Sc6InGaN8 [Immm] by LDA => cell volume per atom 10.9 Å^3/atom
PtPdZn2 [No. 63] by PET-OMAD-S (machine-learned potential) => cell volume per atom 13.8 Å^3/atom
3R-WS2 [R3m] by PBEsol+D3(BJ)-ATM+SOC => cell volume per atom 16.6 Å^3/atom [experimental value: volume = 17.74 Å³/atom (diffraction)]
inverse perovskite Sm3InN by r2SCAN => cell volume per atom 25.0 Å^3/atom [experimental value: volume = 23.64 Å³/atom (diffraction)]
YSc4N5 [No. 87] by MACE-MPA-0 (machine-learned potential) => cell volume per atom 12.2 Å^3/atom
Co2Cu2Al [No. 139] by PET-OMat-S (machine-learned potential) => cell volume per atom 11.5 Å^3/atom
PbGe [No. 216] by PET-OMAD-S (machine-learned potential) => cell volume per atom 31.6 Å^3/atom
AuCuSn2 [P312] by r2SCAN => cell volume per atom 20.8 Å^3/atom